PET-OMat-S (machine-learned potential) predicts that Ni2HfTiO6 [R3] has a volume of 10.9 Å³/atom.
PBE gives cubic W2CoNi [No. 225] (external pressure of 6 GPa) a volume of 13.1 Å³/atom.
r2SCAN predicts that ZrTi3Si4 [Pmc21] (Pmc21 order with 30% unlike pairs) has a volume of 15.6 Å³/atom.
PBE predicts that rutile-type VF2 has a volume of 12.8 Å³/atom. Experiment gives VF2 (P42/mnm) a volume of 12.44 Å³/atom (diffraction).
PBEsol predicts that monoclinic Co3NiSi8 [No. 12] has a volume of 12.6 Å³/atom.
rigid-ion Morse (force field) predicts that tetragonal CaSrSn2O6 [No. 123] (external pressure of 3 GPa) has a volume of 13.0 Å³/atom.
PET-OMat-S+D3(BJ) (machine-learned potential) predicts that trigonal In2Ga6Se5S3 [No. 156] (biaxially strained by -0.75% in the (0001) plane) has a volume of 24.2 Å³/atom.
LDA predicts that trigonal Ga4Te2SeS [No. 156] has a volume of 25.7 Å³/atom.